Simulation summary

Task: estimate the GGA-PBEsol result for MnRh2O4 (Fd-3m).
Answer: largest atomic spin magnetic moment 3.694 Bohr magnetons

Q: What does GGA-PBEsol give for AgAlPtRu (P4_2/mmc, #131)?
A: The DOS near EF (about ±0.4 eV) is 0.959 states/eV per atom and the E − E(F-43m ordering) is 6.794 meV per atom.

Q: What does MACE-MPA-0 (machine-learned potential) give for W2MoSi6 (C2/m) (+1% biaxial strain in the (010) plane, other dimensions held) (remark: without LO-TO splitting)?
A: The highest optical phonon frequency at Γ is 384 cm-1.

When unstrained Y2O3 (Ia-3) is measured, the volume is 14.90 Å³/atom (295 K, diffraction).
Q: What does GGA-PBE give for yttrium(III) oxide (R-3c, #167) ((0001) biaxial strain, ε = +1.5%)?
A: The V/N is 15.0 Å3/atom.

Q: What does GGA-PBE give for Bi2OTe2 (P4/nmm, #129)?
A: The unit-cell edge length a is 4.227 Å, the lattice parameter c is 16.36 Å, the density ρ is 7.831 g/cm^3 and the average nearest-neighbor distance is 2.751 Å.

Experiment gives unstrained SiBr4 (P21/c) a volume of 33.91 Å³/atom (147 K, diffraction).
Q: What does PET-MAD-S 1.6+D3(BJ) (machine-learned potential) give for SiBr4 (P21/c) (+1% biaxial strain in the (100) plane)?
A: The V/N is 33.7 Å3/atom.

Task: estimate the r²SCAN result for HfSi4Ti3 (Pmmm, #47) ((001) biaxial strain, ε = +1.5%).
Answer: calculated band gap 0.00 eV

Q: What does PET-MAD-S 1.6 (machine-learned potential) give for Ru3Ti2W (Cmmm, #65) (uniaxially strained by -1% along [100])?
A: The strain energy is 0.924 meV per atom and the tension-positive uniaxial stress is -1.985 GPa.

Q: What does rev-vdW-DF2 give for GeBi2Sb2Te7 (P-3m1) (remark: doubtful: the gap is so narrow that the bands may be inverted)?
A: The directional harmonic mean hole mass ⟨1/mh*⟩⁻¹ is 0.055 m₀.

Q: What does SevenNet-l3i5 (machine-learned potential) give for CN4TiW4 (P3m1, #156)?
A: The E_form is -0.40 eV per atom.

Task: estimate the GGA-PBE result for AlN2Y (P4/mmm, #123).
Answer: directional harmonic mean hole mass ⟨1/mh*⟩⁻¹ 0.178 m₀, arithmetic mean of the Voigt and Reuss shear moduli 130.7 GPa, isotropic Young's modulus in the Voigt–Reuss–Hill (VRH) scheme 313.1 GPa, elastic stiffness constant C11 353.7 GPa and elastic stiffness constant C12 60.66 GPa

Q: What does HSE03 give for AlIn3O6 (R3) (-0.8% biaxial strain in the (0001) plane)?
A: The calculated min. direct gap is 3.059 eV.

Q: What does GGA-PBE give for InAlN2 (R-3m) (remark: without LO-TO splitting)?
A: The highest optical phonon frequency at Γ is 590 cm-1.

Experiment gives unstrained ZnSe (wurtzite, P63mc) a band gap of 2.8 eV (0 K, direct).
Task: estimate the HSE06@PBE result for wurtzite zinc(II) selenide (P6_3mc, #186) (+2% biaxial strain in (0001), no Poisson relaxation).
Answer: calculated band gap 1.99 eV

In the lab, CdGa2O4 (Fd-3m) shows a band gap of 3.5 eV (powder, diffuse reflectance).
Task: estimate the TPSS result for spinel cadmium gallium oxide (Fd-3m, #227).
Answer: calculated band gap 1.84 eV

Q: What does GGA-PBEsol give for an isolated sheet of Ga6S3Se2Te (uniaxially strained by +1.6% along a shortest lattice vector)?
A: The average electron effective mass is 0.18 m₀.